{"formula": "InAlO3", "sg": "R32", "case": "-1.5% (11-20) biaxial strain", "xc": "PBE+D3(BJ)", "remark": "doubtful", "orientationally averaged effective hole mass (harmonic average) [m₀]": 1.341}
{"formula": "hexagonal WSi2", "xc": "MACE-MPA-0 (machine-learned potential)", "average volume per atom [Å³/atom]": 13, "measured": "WSi2 (I4/mmm): volume = 13.48 Å³/atom (diffraction)"}
{"formula": "Mn2Cu3", "sg": "C2/m", "case": "+3% biaxial strain in the (001) plane", "xc": "TPSS", "net spin moment [μ_B/atom]": 1.4}
{"formula": "VCuI2F", "sg": "C2/m", "case": "under an applied pressure of 1.5 GPa", "xc": "HSE03", "remark": "doubtful: differences from other cells or methods may come from unequal k-meshes, smearings or other settings", "highest spin magnetic moment among all atomic sites [Bohr magnetons]": 2.089}
{"formula": "LiCl", "sg": "P63/mmc", "xc": "r2SCAN", "mass per unit volume [g cm⁻³]": 2.014, "mean NN distance [Å]": 2.604, "lattice parameter a [Å]": 3.524, "lattice constant c [Å]": 6.499, "shortest interatomic distance involving Li [Å]": 2.604, "measured": "LiCl (Fm-3m): density = 2.068 g/cm³ (single crystal, 295 K)"}
{"formula": "ordered Sn0.25Si0.75", "sg": "P3m1", "xc": "LDA", "average volume per atom [Å³/atom]": 23}
{"formula": "fluorite-type PtGa2", "xc": "LDA (VWN)", "electronic DOS in a window of about ±0.2 eV centered on the Fermi energy [states/eV per atom]": 0.405, "average electron speed at the Fermi level [10⁵ m/s]": 10.07}
{"formula": "YMg2 Laves phase", "xc": "r2SCAN", "electronic DOS in a window of about ±0.4 eV centered on the Fermi energy [states/eV per atom]": 0.954}
{"formula": "In2GaSb3", "sg": "Imm2", "xc": "PBEsol", "remark": "without LO-TO splitting", "highest Γ-point phonon frequency [cm-1]": 204}
{"formula": "TiCoBi", "sg": "F-43m", "xc": "PBEsol", "formation energy per atom [eV/atom]": -0.4}
{"formula": "GaB3As3Sb", "sg": "Pmm2", "xc": "PBEsol", "computed bandgap [eV]": 0.2}
{"formula": "Sn5MgO6", "sg": "Pm", "xc": "PBE+D3(BJ)", "orientationally averaged effective hole mass (harmonic average) [m₀]": 0.995}
{"formula": "Y2AgO4", "sg": "I4/mmm", "xc": "PBEsol", "average volume per atom [Å³/atom]": 13}
{"formula": "Mn2NiZnAl4", "sg": "Pmmm", "case": "-1.5% (001) biaxial strain", "xc": "PBE", "longest Mn–X distance (X = first-shell neighbor) [Å]": 2.766, "out-of-plane strain ε_⊥ for the (001) orientation [%]": 2.511}
{"formula": "Zr3C2", "sg": "P6_3/mmc", "case": "under an applied pressure of 4 GPa", "xc": "PBEsol", "average volume per atom [Å³/atom]": 15}
{"formula": "SnPtSe2S2", "case": "two-dimensional structure, both in-plane lattice constants changed by +1.5%", "xc": "MACE-MPA-0+D3(BJ) (machine-learned potential)", "E(ε) − E(0) [meV atom⁻¹]": 5.246, "avg. in-plane σ_2D (tension > 0) [N/m]": 1.405}
{"formula": "RuCo2NiSi8", "sg": "P4/mmm", "xc": "PBEsol", "lattice parameter a [Å]": 5.347, "lattice constant c [Å]": 5.530, "mass per unit volume [g cm⁻³]": 5.276, "mean NN distance [Å]": 2.317}
{"formula": "TiSiO4", "sg": "Cmmm", "case": "+2% biaxial strain in the (001) plane", "xc": "HSE06", "computed bandgap [eV]": 2.6}
{"formula": "Mg3ZnCd2S3Se3", "sg": "Cm", "case": "+3% uniaxial strain along [010], other dimensions held", "xc": "r2SCAN", "mean NN distance [Å]": 2.480, "shortest S nearest-neighbour distance [Å]": 2.390, "longest S–X distance (X = first-shell neighbor) [Å]": 2.617}
{"formula": "rock-salt HgS", "xc": "PET-OMat-S (machine-learned potential)", "B_0 [GPa]": 60, "measured": "HgS (P3221): bulk modulus = 19.4 GPa (powder, high-pressure X-ray diffraction to 20 GPa)"}
{"formula": "HfNbV2O8", "sg": "P2/m", "case": "+1.5% (001) biaxial strain", "xc": "LDA", "longest Hf–X distance (X = first-shell neighbor) [Å]": 2.076, "out-of-plane strain ε_⊥ for the (001) orientation [%]": -2.074}
{"formula": "Hf3TiO8", "sg": "P-4m2", "xc": "PBEsol", "lowest Γ-point phonon frequency excluding acoustic modes (imaginary reported as negative) [cm-1]": -162.2, "relative permittivity ε_r (electronic contribution, averaged over directions)": 5.963}
{"formula": "ordered Ta0.5Nb0.5As0.5P0.5", "sg": "Imm2", "case": "-0.75% (001) biaxial strain", "xc": "PBE", "average electron speed at the Fermi level [10⁵ m/s]": 3.272, "E(ε) − E(0) [meV atom⁻¹]": 2.129, "average of the two in-plane principal stresses (tension taken as positive) [GPa]": -2.571}
{"formula": "AlP2N3", "sg": "C2/m", "case": "-1% (001) biaxial strain", "xc": "rev-vdW-DF2", "remark": "doubtful", "electronic DOS in a window of about ±0.4 eV centered on the Fermi energy [states/eV per atom]": 0.174}
{"formula": "L12 ScAl3", "sg": "Pm-3m", "case": "-0.75% biaxial strain in the (001) plane", "xc": "PET-OMat-S (machine-learned potential)", "average volume per atom [Å³/atom]": 17}
{"formula": "ordered KCd0.5Zn0.5P", "sg": "P-6m2", "xc": "PBEsol", "remark": "doubtful: the gap is so narrow that the bands may be inverted", "conduction-band effective mass [m₀]": 0.07}
{"formula": "Rb2AgSb", "sg": "Cmcm", "case": "biaxially strained by +1.6% in the (100) plane, cell otherwise fixed", "xc": "LDA", "computed min. direct gap [eV]": 1.070}
{"formula": "Ti2Pt2AlP", "sg": "R3m", "xc": "PBE", "formation energy per atom [eV/atom]": -0.9}
{"formula": "ordered Cd0.4Zn0.6S0.6Se0.4", "sg": "R3m", "case": "uniaxially strained by +3% along [0001]", "xc": "r2SCANh", "computed min. direct gap [eV]": 2.145}
{"formula": "Ag", "sg": "R-3m", "xc": "rSCAN", "electronic DOS in a window of about ±0.2 eV centered on the Fermi energy [states/eV per atom]": 0.265, "average electron speed at the Fermi level [10⁵ m/s]": 13.98}
{"formula": "Ta3Zr3Sb2", "sg": "Pmm2", "xc": "PBE", "formation energy per atom [eV/atom]": -0.2}
{"formula": "ScCrO3", "sg": "R3c", "xc": "HSE06", "net spin moment [μ_B/atom]": 0.6}